PBEsol run on Pb2HfNbO6 (P4/mmm) finished: E_form = -2.35 eV/atom
r2SCAN run on beta-Si3N4 (P63/m) finished: V/N = 10.4 A^3/atom [measured: volume 10.40 Å³/atom (295 K, diffraction)]
r2SCAN run on Mg2CrGaO5 (P63/mmc) finished: net magnetization = 0.33 μ_B/atom
PET-OMat-S (machine-learned potential) run on CrMoC2 (P4/mmm), same cell size and shape as CrTaC2 finished: G_Hill = 115.2 GPa, E_Hill = 283.8 GPa, C11 = 333.9 GPa, C12 = 103.0 GPa, C13 = 83.55 GPa, C33 = 380.7 GPa
CHGNet 0.3.0 (machine-learned potential) run on OsSbSe (P21/c), biaxially strained by +0.8% in the (001) plane finished: V/N = 20.5 A^3/atom
r2SCAN run on RbKNi2F6 (P4/mmm) finished: net magnetization = 0.00 μ_B/atom
r2SCAN run on Ba2LaCu3O7 (Pmmm), at 7.5 GPa finished: maximum first-shell O–neighbour separation r_max = 1.951 Å, volumetric change = -5.199 %
LDA run on SiPd (I-4m2) finished: electronic density of states near the Fermi level (within about 0.2 eV) = 0.541 states/eV per atom
GW (G0W0 from PBE) run on YAlO3 (R32) finished: calculated minimum vertical band gap = 6.084 eV
revPBE run on MoWO6 (P4mm), uniaxial [100] strain of +3% finished: calculated minimum vertical band gap = 0.229 eV
SevenNet-l3i5 (machine-learned potential) run on MgSc2O4 (I4/mmm) finished: V/N = 11.3 A^3/atom
PBEsol run on beta-MnO2, uniaxial [001] strain of +1% finished: mean lateral strain ε_lat = -0.292 %
SevenNet-0 (machine-learned potential) run on Ni3Si5P (P3m1) finished: E_form = -0.35 eV/atom
PBEsol run on InAl3N4 (P3m1), biaxially strained by -1.5% in the (0001) plane finished: V/N = 11.4 A^3/atom
PBE+D2 run on VSi (Amm2) (remark: doubtful: it includes the strain energy of another functional's geometry) finished: energy difference ΔE with respect to the Cmmm phase = -40.95 meV atom⁻¹
SCAN run on rock-salt ZrN (Fm-3m) finished: V/N = 12.0 A^3/atom [measured: volume 11.99 Å³/atom (diffraction)]